| formula | space group | system | functional | result | experimental value |
|---|---|---|---|---|---|
| orthorhombic KBrCl2 | Pbca | - | r²SCAN+rVV10 | atomic volume 29 Å3/atom | - |
| tetragonal Ni2IrZnN | P4/mmm | - | r2SCAN | magnetization M 0.0 Bohr magnetons per atom | - |
| monoclinic USb2O6 | C2/m | - | r²SCAN+rVV10 | electron density-of-states effective mass 26.40 m0; effective electron mass mn* in the direction of lowest mass 5.38 m0; energy separation to the next conduction band at the CBM 0.04 eV; hole DOS mass 1.07 m0; hole effective mass in the lightest direction 0.63 m0; hole effective mass in the heaviest direction 1.90 m0 | - |
| H2OF3 | C2 | - | the Bethe-Salpeter equation for an X-ray absorption spectrum (on r²SCAN's bands) | BSE absorption cross-section at the first O K-edge peak 7.007 Mb | - |
| cubic PtCdPb | F-43m | - | anisotropic Eliashberg theory in r²SCAN | superconducting transition temperature from anisotropic Eliashberg theory with the r2SCAN functional 0.0 K | - |
| hexagonal PbInSeI | P6_3mc | - | r2SCAN | D_calc 6.23 g/cc; formation energy ΔEcp relative to the most competing phases 61 meV/atom; cohesive energy of the solid 2.82 eV per atom | - |
| hexagonal CaTiN2 | P6_3/mmc | - | r2SCAN | atomic volume 11 Å3/atom | CaTiN2 (Pmmn): volume 13.41 Å³/atom (293 K, diffraction) |
| orthorhombic MgZnTiO4 | Imma | - | HSE06 | atomic volume 11 Å3/atom | - |
| monoclinic tantalum(V) oxide (Ta2O5) | C2/c | - | r2SCAN | formation energy from the elements -3.1 eV per atom | Ta2O5 (β): formation enthalpy -489 kcal/mol (powder, 298.15 K, combustion bomb calorimetry) |
| LiMg2In | Pmmn | - | PBE | atomic volume 21 Å3/atom | - |
| Bi2O2S | Pnnm | - | G0W0@r²SCAN (with r²SCAN's spin-orbit coupling added) | computed spin-orbit-corrected G0W0 minimum direct gap 1.76 eV; smallest vertical gap minus band gap by single-shot GW including spin-orbit effects 0.39 eV | - |
| monoclinic neodymium tantalate (NdTaO4) | P2_1 | without spin polarization | r2SCAN | atomic volume 13 Å3/atom | NdTaO4 (C2/c): volume 13.06 Å³/atom (diffraction) |
| orthorhombic InAl2N3 | Cmc2_1 | - | HSE06 | computed smallest direct gap 3.55 eV; D_calc 4.94 g/cc; formation energy ΔEcp relative to the most competing phases 34 meV/atom | - |
| NaAgIn4Pb | P4/mmm | - | r2SCAN | D_calc 7.34 g/cc; formation energy ΔEcp relative to the most competing phases 36 meV/atom; cohesive energy of the solid 2.43 eV per atom; density of states at the Fermi energy 0.41 per eV per atom | - |
| Bi2Te2S | C2/m | - | r²SCAN+rVV10 | atomic volume 32 Å3/atom | Bi2Te2S (R-3m): volume 32.29 Å³/atom (diffraction) |
| BaSbI | P21/m | - | HSE06+D3 | atomic volume 36 Å3/atom | - |